Calculations on orthorhombic Fr₄AuBr₃ (Cmmm) with r2SCAN+SOC yield a calculated smallest direct gap of 3.528 eV. With PBEsol0+SOC, we obtain for rhombohedral GaAsO₃ (R3m) a calculated smallest direct gap of 6.385 eV. Calculations on tetragonal Cd₂OSe (I4̄2d) (at 2 GPa) with revM06 yield a calculated smallest direct gap of 2.329 eV. With LDA, we obtain for rhombohedral MgCdSSe (R3m) (+1.5% uniaxial strain along [0001]) a calculated smallest direct gap of 1.064 eV. Calculations on monoclinic BaClI (C2/m) with HSE06 yield a calculated smallest direct gap of 5.414 eV. Calculations on SrBa3Ti4O12 (Amm2) (on the lattice of SrPb3Ti4O12) with HSE06 yield a calculated smallest direct gap of 3.364 eV. Calculations on trigonal SnGeSSe₃ (P3m1) (+2.4% biaxial strain in the (0001) plane, other dimensions held) with HSE12s yield a calculated smallest direct gap of 1.114 eV. With HSE06@PBE, we obtain for cubic Na3SbSe4 (I-43m) (at 1.5 GPa) a calculated smallest direct gap of 1.694 eV. With PBEsol, we obtain for hexagonal MgZrTe₂ (P6₃/mmc) (at 2 GPa) a calculated smallest direct gap of 0.544 eV. With HSE06, we obtain for rhombohedral SnGe₄S₃Te₂ (R3m) (+0.8% biaxial strain in the (0001) plane) a calculated smallest direct gap of 0.893 eV. Calculations on calcium metagermanate wollastonite with HSE06 yield a calculated smallest direct gap of 5.516 eV. Calculations on hexagonal tin carbide (P6₃mc) (+1.6% uniaxial strain along [11-20], other dimensions held) with TPSS yield a calculated smallest direct gap of 0.577 eV. With HSE12s, we obtain for Li10SiP2S12 (P42mc) a calculated smallest direct gap of 3.658 eV and a m_h* (harmonic average over directions) of 2.631 m_e. Calculations on Al6BAs7 (R3m) with evGW0@r2SCAN yield a calculated smallest direct gap of 1.306 eV. Calculations on cubic SiSn (F4̄3m) with GLLB-SC yield a calculated smallest direct gap of 1.230 eV. With revM06, we obtain for triclinic SrAg₂SnS₃Se (P1) a calculated smallest direct gap of 3.546 eV. With M06-2X, we obtain for rhombohedral BaBi₂Al₂O₇ (R32) a calculated smallest direct gap of 7.566 eV. With optPBE-vdW, we obtain for monoclinic Te₂PtS₆ (C2/m) (-0.75% uniaxial strain along [010]) a calculated smallest direct gap of 0.702 eV. Calculations on monoclinic TeAsI (C2/m) with GW (G0W0 from PBE) yield a calculated smallest direct gap of 1.356 eV. With HSE06, we obtain for monoclinic CaTiGe₂O₇ (C2) (-0.5% biaxial strain in the (001) plane) a calculated smallest direct gap of 5.054 eV, an energy relative to the unstrained structure of 0.456 meV per atom and a mean in-plane stress σ_∥ (positive = tensile) of -1.000 GPa. With HSE06, we obtain for tetragonal Ca₂Lu₂O₅ (P4/mmm) a calculated smallest direct gap of 3.329 eV and a m_h* (harmonic average over directions) of 1.323 m_e. Calculations on open-framework Si (Si24) (Cmcm) (+1.6% uniaxial strain along [001]) with LDA yield a calculated smallest direct gap of 0.507 eV. Experimentally, unstrained Si (Cmcm) has a smallest direct gap of 1.51 eV (single crystal, optical absorption). Calculations on rock-salt cadmium oxide (+1.6% biaxial strain in the (001) plane, other dimensions held) with HSE06 (remark: doubtful) yield a calculated smallest direct gap of 1.950 eV. As measured, unstrained CdO (Fm-3m) has a smallest direct gap of 2.28 eV. With GW (G0W0 from HSE06), we obtain for monoclinic magnesium silicon nitride (Cm) (on the lattice of MgGeN2) a calculated smallest direct gap of 4.220 eV. When MgSiN2 (Pna21) is measured, the smallest direct gap is 6.35 eV (film, optical transmittance). Calculations on rhombohedral magnesium cyanamide (R3̄m) (-1.5% biaxial strain in the (11-20) plane, other dimensions held) with HSE06 yield a calculated smallest direct gap of 5.870 eV, a m_h* (harmonic average over directions) of 1.110 m_e, an energy relative to the unstrained structure of 5.256 meV per atom and a mean in-plane stress σ_∥ (positive = tensile) of -5.319 GPa. With HSE06+D3(BJ), we obtain for rhombohedral ZrTeFI (R3m) a calculated smallest direct gap of 1.283 eV and a m_h* (harmonic average over directions) of 0.847 m_e. With vdW-DF-C09, we obtain for trigonal LaAgSeSO₈ (P3m1) (+2.4% biaxial strain in the (0001) plane) a calculated smallest direct gap of 2.865 eV. With PBEsol, we obtain for defect chalcopyrite HgIn₂Te₄ a calculated smallest direct gap of 0.472 eV. Experimentally, it has a band gap of 0.86 eV (defect chalcopyrite (uncertain), 298 K). Calculations on trigonal Cd₃Hg₂ZnTe₆ (P3m1) (+1.6% biaxial strain in the (0001) plane) with HSE06 yield a calculated smallest direct gap of 0.732 eV, an energy relative to the unstrained structure of 3.776 meV per atom and a mean in-plane stress σ_∥ (positive = tensile) of 1.170 GPa. With Hartree-Fock, we obtain for trigonal Ca₃Sc₃Si₂TaO₁₄ (P321) a calculated smallest direct gap of 14.85 eV. With HSE06, we obtain for monoclinic Na₂CaHfTe₄ (P2/m) a calculated smallest direct gap of 0.903 eV. With HSE06, we obtain for tetragonal Zn₄O₃S (I4̄2m) (-1.6% uniaxial strain along [110]) a calculated smallest direct gap of 2.255 eV, a m_h* (harmonic average over directions) of 0.630 m_e, an energy relative to the unstrained structure of 1.413 meV per atom and a uniaxial stress σ (positive in tension) of -1.902 GPa.